Simulation summary

r2SCAN gives tetragonal Rb2Cu2TiS4 (space group No. 132) (+1% biaxial strain in the (001) plane, other dimensions held) a hole mass (harmonic mean over directions) of 1.132 m_e, an energy relative to the unstrained cell of 1.177 meV/atom and a mean in-plane stress, positive in tension of 0.946 GPa.
SevenNet-l3i5 (machine-learned potential) predicts that hexagonal LiVTe2 (space group No. 187) has a highest zone-centre vibration of the computed cell of 274.3 cm⁻¹ and an energy relative to the P63/mmc order of 47.13 meV/atom.
r2SCAN predicts that tetragonal Tl4Se5Te (space group No. 87) has a volume of 28.0 Å³/atom.
HSE06 gives cubic BaPbScTiO6 (space group No. 216) a density of states within about 0.2 eV of the Fermi level of 0.282 states/eV per atom, a spin polarisation near the Fermi level of -100 % and a largest spin moment on one atom of 0.195 μB.
vdW-DF2 predicts that trigonal MgInCoCl6 (space group No. 149) has a hole mass (harmonic mean over directions) of 0.476 m_e.
r2SCAN predicts that Ni2AgAl4 (space group R3m) (on the lattice of Ni2CuAl4) has a mean distance to the nearest neighbour of 2.476 Å and a mean distance from the Ag site to its 12 nearest neighbours of 2.712 Å.
HSE06 predicts that rhombohedral LuInO3 (space group No. 161) (on the lattice of LuBiO3) has a shear modulus (Hill average) of 33.67 GPa, a Young's modulus (Hill average) of 83.34 GPa, an elastic constant C11 of 115.5 GPa, an elastic constant C12 of 48.41 GPa, an elastic constant C13 of 6.33 GPa and an elastic constant C33 of 126.0 GPa.
r2SCAN gives orthorhombic Sc4Bi3Se (space group No. 65) (at 3 GPa) a density of states within about 0.2 eV of the Fermi level of 0.346 states/eV per atom.
r2SCAN+D3(BJ)-ATM gives orthorhombic CaSO (space group No. 44) a hole mass (harmonic mean over directions) of 1.202 m_e.
HSE12 gives orthorhombic Be3ZnTe3S (space group No. 46) an electron effective mass of 0.31 m_e.
HSE06 predicts that BeAg2SiS4 (space group P1) has a density of 4.098 g/cm³, a mean distance to the nearest neighbour of 2.194 Å, a lattice constant a of 6.262 Å, a lattice constant b of 6.257 Å and a lattice constant c of 12.68 Å.
PET-OMat-S (machine-learned potential) gives rhombohedral Mg4Hg3S6Se (space group No. 160) (remark: without LO-TO splitting) a highest zone-center phonon of 367 cm-1.
r2SCAN+SOC predicts that orthorhombic PbZrO3 (space group No. 38) (-1.5% uniaxial strain along [001]) has a volume of 14.6 Å³/atom. When unstrained PbZrO3 (Amm2) is measured, the volume is 14.36 Å³/atom (diffraction).
rVV10 predicts that monoclinic C10H8N2 (space group No. 14) has a formation energy of 0.05 eV/atom.
PET-OMAD-S (machine-learned potential) gives trigonal In2AlAs3 (space group No. 164) a bulk modulus of 69 GPa.
PBEsol gives orthorhombic La2OsRhSi4 (space group No. 38) (+2% uniaxial strain along [100]) a theoretical band gap of 0.00 eV.
r2SCAN gives trigonal YLuN2 (space group No. 164) (at 16 GPa) a change in volume of -7.452 %.
PBEsol predicts that orthorhombic B3AlSb3As (space group No. 25) has a density of states within about 0.2 eV of the Fermi level of 0.059 states/eV per atom, a shear modulus (Hill average) of 61.76 GPa, a Young's modulus (Hill average) of 151.6 GPa, a Poisson's ratio (Hill average) of 0.228, a Vickers hardness (empirical estimate) of 9.325 GPa and a longitudinal speed of sound in a polycrystal of 5.699 km/s.
r2SCAN+D3(BJ) gives trigonal Sn4TeS7 (space group No. 156) a lowest optical phonon at the zone centre (negative if imaginary) of 69.88 cm⁻¹.
HSE06 predicts that Pb4Cd2TeSSe4 (space group C2) (+1.6% biaxial strain in the (100) plane, other dimensions held) has a theoretical smallest direct gap of 1.244 eV.
PBEsol gives Zr3GaN (space group Cmcm) (-2% uniaxial strain along [001]) a density of states within about 0.2 eV of the Fermi level of 0.625 states/eV per atom, an energy relative to the unstrained cell of 5.183 meV/atom and a uniaxial stress, positive in tension of -4.942 GPa.
MS0 predicts that orthorhombic AgCuHgSnSe4 (space group No. 39) has a density of states within about 0.4 eV of the Fermi level of 0.227 states/eV per atom.
PBEsol gives Pd5Al3 (space group Cmmm) a volume of 14.1 Å³/atom.
r2SCAN predicts that scheelite-type ScVO4 (-2.4% uniaxial strain along [110], other dimensions held) has an energy relative to the unstrained cell of 5.611 meV/atom and a uniaxial stress, positive in tension of -6.598 GPa.